Calculations on SiC: 4H-SiC with 2 Al, 1 C and 1 N added, and 2 Si removed, in charge state −2, structure 881bb1 with our DFT code (PBEsol) yield an energy from the start of -1.40 eV.

Calculations on the tetragonal CuThNTe (102) surface (P4/nmm) with r²SCAN+rVV10 yield a semilocal ionisation energy of 4.02 eV and a semilocal electron affinity of 2.79 eV.

Calculations on Al₃InAs₄ (0.5 µm, 1e15 cm⁻³ doping) with VASP (PBE) yield a breakdown voltage of 23.0 V, a log10 of the tunnelling current at breakdown of -9.59 A/cm², an electrons' ionisation threshold of 2.66 eV and an electrons' drift velocity at breakdown of 0.583 10⁷ cm/s.

With our DFT code (r²SCAN), we obtain for Si with 28% Ge, doped with 10^19.5 cm⁻³ Ga, grown at 800 °C (remark: an upper limit) a log10 of the compensating charge per cm³ of 12.

With DFT-PBE, we obtain for interstitial H in BaCaPt (I4/mmm) a binding energy of one added H atom of 0.75 eV, a volume that one added H atom takes up of -2.7 Å³ and a change of the cell's net moment with one H atom added of 0.00 μB.

Calculations on Pt/Pd/Ir(111) at 150 °C with RPBE adsorption energies and vibrations in a desorption rate by detailed balance yield a desorption temperature of 352 K.

With VASP (PBEsol), we obtain for a crystal of BP grown at anion share 0.4 and a temperature of 1100 °C, with beryllium doping of 10^18.2 per cm³ a log10 of the holes per cm³ of 18.00, a log10 of the compensating charge per cm³ of 12.46 and a supersaturation of -0.564 eV.

With DFT-r2SCAN, we obtain for trigonal YCu₃As₂ (P3̄m1) a magnetic moment of 0.00 μB per atom.

With HSE (32% exact exchange), we obtain for Al₄₇In₁N₄₈ containing sulfur as an impurity an energy over the unstrained binaries of 13 meV per cation.

With r²SCAN+rVV10, we obtain for monoclinic strontium metavanadate (C2/m) a volume of 14.6 Å³ per atom. As measured, SrV2O6 (Pnma) has a volume of 12.49 Å³/atom (diffraction).

Calculations on the orthorhombic ZrSnS₃ (001) surface (Pnma) with r²SCAN+rVV10 yield a surface energy of 0.22 J/m².

With DFT-PBEsol, we obtain for monoclinic ScNbRh₂As₂ (P2₁/m) a theoretical band gap of 0.00 eV.